Task: estimate the r2SCAN result for wurtz-stannite Cu2MnSiSe4.
Answer: net moment 0.62 μB per atom

Task: estimate the HSE06 result for Mg2La2Sb2As (I4/mmm).
Answer: bulk modulus 54 GPa

Task: estimate the PBEsol result for Ag2CdPbS3Te (Cm).
Answer: volume 26.5 Å³ per atom

Task: estimate the MS-PBEl result for wurtzite InSb (P63mc).
Answer: volume 35.5 Å³ per atom
When InSb (F-43m) is measured, the volume is 33.98 Å³/atom (diffraction).

Task: estimate the HSE06 result for BiSb3S3Te3 (Imm2) (remark: doubtful: it includes the strain energy of another functional's geometry).
Answer: energy of formation 0.11 eV per atom

Task: estimate the HSEsol result for SrZn2O3 (Immm) (remark: without LO-TO splitting).
Answer: top optical phonon 610 cm⁻¹

Task: estimate the HSE06 result for TaW2Pt (Fm-3m) (remark: doubtful: it includes the strain energy of another functional's geometry).
Answer: energy of formation 0.25 eV per atom

Q: What does HSE06 give for GaAl4As4Sb (Imm2) ((001) plane strained biaxially by -1.5%)?
A: The volume is 23.6 Å³ per atom.

Q: What does r2SCAN give for Y2Ni2CGe2 (C2/m) (under 8 GPa)?
A: The lattice constant a is 10.52 Å, the lattice constant b is 3.877 Å, the lattice constant c is 6.672 Å, the density is 7.030 g/cm³, the mean distance to the nearest neighbour is 2.148 Å and the shortest distance from Ge to its first shell of neighbours is 2.305 Å.

Task: estimate the PBEsol result for Ti2Ag2CoCuAl2 (P-4m2).
Answer: net moment 0.05 μB per atom

Task: estimate the HSE06 result for SrPbMgH6 (P3m1) (shear strain of +2.4% between the [0001] and [1-100] directions).
Answer: mean distance to the nearest neighbour 2.044 Å, shortest distance from Mg to its first shell of neighbours 1.885 Å and longest distance from Mg to its first shell of neighbours 2.118 Å

Q: What does r2SCAN give for CdScRhPt (F-43m)?
A: The energy of formation is -0.82 eV per atom.

Task: estimate the DD-RSH-CAM result for C14H10N2 (P21/c).
Answer: theoretical smallest direct gap 4.592 eV

Q: What does PBEsol give for Hf2Sn (I4/mmm) (remark: doubtful: the average over energy may be far from the value at the Fermi level itself, and can even change the other way)?
A: The density of states within about 0.2 eV of the Fermi level is 0.507 states/eV per atom.

Task: estimate the rSCAN result for Sn2Ge5S7 (R-3m).
Answer: theoretical band gap 0.00 eV

Task: estimate the PET-OMat-S+D3(BJ) (machine-learned potential) result for WMo3S4Se2Te2 (P3m1) (P3m1 order with 4% unlike pairs).
Answer: energy relative to the P3m1 order with 0% unlike pairs 0.464 meV/atom

Task: estimate the LAK result for YbFeIn5 (P4/mmm) (remark: not the ground state).
Answer: energy of formation -0.19 eV per atom

Task: estimate the r2SCAN result for UHg2 (P6/mmm) (+3.6% biaxial strain in the (0001) plane, other dimensions held) (remark: doubtful; without LO-TO splitting).
Answer: top optical phonon 91 cm⁻¹

Q: What does PBEsol give for TaNbRuCo3 (R3m) ((11-20)-plane biaxial strain: +2.4%, cell clamped out of plane)?
A: The mean distance to the nearest neighbour is 2.526 Å, the shortest distance from Nb to its first shell of neighbours is 2.793 Å and the longest distance from Nb to its first shell of neighbours is 3.012 Å.

Task: estimate the HSE06@PBE result for Ga2SeS (R3m) ((0001) plane strained biaxially by -1%).
Answer: theoretical smallest direct gap 2.352 eV

Task: estimate the PET-OMat-S (machine-learned potential) result for VCo5Ga6 (Immm).
Answer: lowest optical phonon at the zone centre (negative if imaginary) 81.58 cm⁻¹

Q: What does PBEsol give for PtAs (P63/mmc)?
A: The volume is 17.6 Å³ per atom.

Q: What does v2-sregTM give for Ag2ZnSnSeTe3 (Cm)?
A: The reflectance at 589 nm is 27.70 %, the refractive index at 589 nm is 3.064, the extinction coefficient at 589 nm is 0.659, the refractive index at 193 nm is 1.453 and the extinction coefficient at 193 nm is 2.137.

Q: What does r2SCAN give for Mg2Zn3S5 (Imm2) ([010] axis strained uniaxially by -0.5%)?
A: The hole mass (harmonic mean over directions) is 0.533 m_e, the energy relative to the unstrained cell is 0.140 meV/atom and the uniaxial stress, positive in tension is -0.373 GPa.

Q: What does r2SCAN give for LaScAg2Cd2As4 (P3m1)?
A: The theoretical smallest direct gap is 0.739 eV.

Task: estimate the PBEsol result for CsAgPtF6 (P312).
Answer: shear modulus (Hill average) 6.44 GPa, Young's modulus (Hill average) 17.72 GPa, elastic constant C11 41.17 GPa, elastic constant C12 31.64 GPa and elastic constant C13 16.63 GPa

Q: What does LDA give for Sr2IrGe (R3m)?
A: The energy of formation is -0.49 eV per atom.

Task: estimate the PBEsol result for Ag3Al5 (Cm) ((001) plane strained biaxially by -1%).
Answer: density of states within about 0.2 eV of the Fermi level 0.255 states/eV per atom, energy relative to the unstrained cell 1.746 meV/atom and mean in-plane stress, positive in tension -1.692 GPa

Q: What does LDA give for Mg4IrPtAl2 (P-6m2) (+1% biaxial strain in the (0001) plane)?
A: The density of states within about 0.2 eV of the Fermi level is 0.475 states/eV per atom.

Task: estimate the SCAN result for CsCl-type IrGa (Pm-3m) (remark: doubtful: it includes the strain energy of another functional's geometry).
Answer: energy of formation -0.38 eV per atom
Measurements on it find a formation enthalpy of -86.6 kJ/mol, or -0.4488 eV/atom (298 K, direct synthesis calorimetry).

Q: What does rMS-RPBEl give for TiW2S2Se4 (P3m1)?
A: The reflectance at 589 nm is 35.13 %, the refractive index at 589 nm is 3.795, the extinction coefficient at 589 nm is 0.639, the refractive index at 193 nm is 1.653 and the extinction coefficient at 193 nm is 2.147.

Q: What does rVV10 give for Ta2MoS5Se (Cm) (shear strain of +3% between the [100] and [010] directions)?
A: The density of states within about 0.2 eV of the Fermi level is 0.656 states/eV per atom, the energy relative to the unstrained cell is 3.530 meV/atom and the shear stress is 1.900 GPa.